First-principles data

According to r2SCAN, Ba2SrWO6 [Fm-3m, cubic] has a mean electron effective mass of 0.82 electron masses.

According to r2SCAN, CaLaPd6 [P-6m2] has a permittivity at 633 nm (ε1) of 5.4 and a permittivity at 633 nm (ε2) of 16.

At the r2SCAN+rVV10 level, Ho6RhBi2 [P-62m, hexagonal] shows a volume of 27.0 Å³ per atom.

At the r2SCAN level, SrPdAu [C2/m, monoclinic] shows an interband ε2 (3 eV) of 9.9 and an interband ε2 (5 eV) of 4.4.

At the r2SCAN level, BaNi5InP2 [P4/mmm, tetragonal] shows a field gradient Vzz (Ba) of -11.3 ×10²¹ V/m², a field gradient's asymmetry (Ba) of 0.00, a quadrupole coupling size (Ba) of 64.7 MHz, a highest NQR line (Ba) of 32.3 MHz, a field gradient Vzz (In) of -0.23 ×10²¹ V/m² and a field gradient's asymmetry (In) of 0.00.

At the r2SCAN+U level, Zn2Mn3O8 [Pmn2_1, orthorhombic] shows an elastic constant (C44) of 29.2 GPa, an elastic constant (C55) of 41.5 GPa and an elastic constant (C66) of 109 GPa.

According to r2SCAN, Mg2InN [R-3m, rhombohedral] has a mean Bader charge (Mg) of 1.64 e, a mean Bader charge (In) of -0.77 e and a mean Bader charge (N) of -2.51 e.

According to r2SCAN+rVV10, La4SiBiTe2 [P2/m] has a shear modulus of 32.4 GPa, a Young's modulus of 81.9 GPa, a Poisson ratio of 0.26, a density of 6.44 g/cm³, a hydrostatic bulk modulus of 57.5 GPa and a universal anisotropy index of 1.7.

According to r2SCAN, HfIn2 [Cmmm, orthorhombic] has a volume of 21.8 Å³ per atom.

At the r2SCAN+U+rVV10 shifted to the HSE06 gap level, AlCrO2Cl2 [Pmm2, orthorhombic] shows a refractive index at 589 nm (along a) of 1.97, a refractive index at 589 nm (along b) of 1.88 and a refractive index at 589 nm (along c) of 1.91.

At the r2SCAN+rVV10 level, Cs3Dy3ZrS8 [R-3m, rhombohedral] shows a mean Bader basin volume (Cs) of 35.6 Å³, a mean Bader basin volume (Dy) of 15.7 Å³, a mean Bader basin volume (Zr) of 12.7 Å³ and a mean Bader basin volume (S) of 32.1 Å³.

At the r2SCAN level, TiS2 [I4/m, tetragonal] shows a volume of 22.6 Å³ per atom. In the lab, TiS2 (C2/m) shows a volume of 39.12 Å³/atom (diffraction).

According to r2SCAN, Nb2PtSi2 [C2/m, monoclinic] has an interband ε2 (3 eV) of 16 and an interband ε2 (5 eV) of 11.

At the r2SCAN+rVV10 level, Fr2TlBiI6 [Fm-3m, cubic] shows a bulk over shear modulus of 2.25, a longitudinal sound speed of 2.14 km/s, a transverse sound speed of 1.13 km/s, a mean sound speed of 1.27 km/s, a Debye temperature of 103 K and a minimum lattice thermal conductivity of 0.18 W/(m K).

According to r2SCAN, Mg2AgGa9 [P4/mmm, tetragonal] has a reflectance (450 nm) of 85 %, a reflectance (550 nm) of 85 %, a reflectance (633 nm) of 89 % and a reflectance (650 nm) of 89 %.

According to r2SCAN+rVV10, RbBi3S5 [Pnma, orthorhombic] has a formation energy of -0.68 eV per atom.

According to HSE06, Rb2Fe4O7 [P-31m, trigonal] has a sizes of the largest moments within atomic spheres (Fe) of 4.04 μB.

At the r2SCAN level, Sc2V2C3 [C2/m, monoclinic] shows an elastic constant (C46) of 1.6 GPa.

At the r2SCAN level, ScPd6Au5 [Immm, orthorhombic] shows an electrons per atom (filled shells, Sc 3d) of 1.7, a band centre from the Fermi level (filled shells, Sc 3d) of -2.82 eV, an electrons per atom (filled shells, Pd 4d) of 9.4, a band centre from the Fermi level (filled shells, Pd 4d) of -2.31 eV, an electrons per atom (filled shells, Au 5d) of 9.7 and a band centre from the Fermi level (filled shells, Au 5d) of -4.12 eV.

At the r2SCAN level, Hf2V3Ru [R-3m] (remark: metallic, and in good metals electrons carry most of the heat) shows a bulk over shear modulus of 3.12, a longitudinal sound speed of 5.03 km/s, a transverse sound speed of 2.39 km/s, a mean sound speed of 2.68 km/s, a Debye temperature of 317 K and a minimum lattice thermal conductivity of 0.86 W/(m K).

At the r2SCAN with spin–orbit coupling level, C2H9N4O5P [P-1] shows a valence spin splitting of 0.00 meV, a valence spin splitting coefficient α of 0.00 eV Å, a conduction spin splitting of 0.00 meV and a conduction spin splitting coefficient α of 0.00 eV Å.

According to r2SCAN+rVV10, Ba2ZnInN [P2_1/m, monoclinic] has a volume of 29.0 Å³ per atom.

According to r2SCAN, Y3ZrAl8 [R3m, rhombohedral] has a volume of 19.5 Å³ per atom.

According to r2SCAN, CoCuAs [P4/nmm, tetragonal] has a magnetisation of 0.17 T and a spin polarisation at Fermi level of 47 %.

At the r2SCAN level, tetragonal tungsten bronze Ba3ZrTa4O15 shows a quadrupole coupling size (Ta) of 1107 MHz and a highest NQR line (Ta) of 229 MHz.

At the r2SCAN+rVV10 level, Mo3Te2Se4 [P-6m2, hexagonal] shows a distance to the next valence band of 0.66 eV.

At the r2SCAN level, BaLaScO4 [I4mm, tetragonal] shows a hole mass (in the ab plane) of 5.2 m_e and a hole mass (along c) of 0.67 m_e.

According to r2SCAN, LaAuIn2 [I4/mmm] has an interband ε2 (3 eV) of 7.6 and an interband ε2 (5 eV) of 6.1.

According to r2SCAN, WNi12Zn3 [P4/mmm] has a states at Fermi level with spin-orbit coupling of 0.59 per eV per atom and a cohesive energy with spin-orbit coupling of 4.29 eV/atom.

At the r2SCAN level, Co13Pt3 [P-6m2, hexagonal] shows a log moment slope with log volume of 0.50 and a hydrostatic bulk modulus of 220 GPa.

According to r2SCAN, Ni2CuGa2 [P4/mbm, tetragonal] has a permittivity at 633 nm (ε1) of 3.1 and a permittivity at 633 nm (ε2) of 16.

At the r2SCAN level, Sc3RhAu2 [P4/mmm, tetragonal] shows a shear modulus of 38.8 GPa, a Young's modulus of 106 GPa, a Poisson ratio of 0.36, a density of 9.49 g/cm³, a hydrostatic bulk modulus of 126 GPa and a universal anisotropy index of 0.49.